Computed values

We ran SCAN on tetragonal triuranium silicide and found that its energy of formation is -0.16 eV/atom. Experimentally, it has a formation enthalpy of -105 kJ/mol (at 298 K, by calorimetry).